Q: What does MACE-MPA-0 (machine-learned potential) give for orthorhombic TiPbO3 (Amm2, orthorhombic) ((100) plane strained biaxially by -2%)?
A: The atomic volume is 12.8 Å³/atom.
Experiment gives unstrained TiPbO3 (P4mm) a volume of 12.62 Å³/atom (298 K, diffraction).

Q: What does PET-OMat-S (machine-learned potential) give for monoclinic ordered Mg0.5Zn0.5O (Pm, monoclinic) ((001) plane strained biaxially by -0.5%)?
A: The total energy per atom referenced to zero strain is 0.533 meV/atom and the mean biaxial stress (tension positive) is -1.719 GPa.

Task: estimate the PBEsol0 result for WMoS4 (P-6m2) (at 6 GPa).
Answer: calculated minimum direct band gap 3.061 eV
Experiment gives Mo0.5W0.5S2 (alloy, P63/mmc) at ambient pressure a smallest direct gap of 1.86 eV (300 K, A exciton transition energy, exciton binding not added).

Q: What does r2SCAN give for α-SnCsI3 (+2.4% [111] uniaxial strain)?
A: The total energy per atom referenced to zero strain is 1.198 meV/atom and the σ (uniaxial, tension positive) is 0.332 GPa.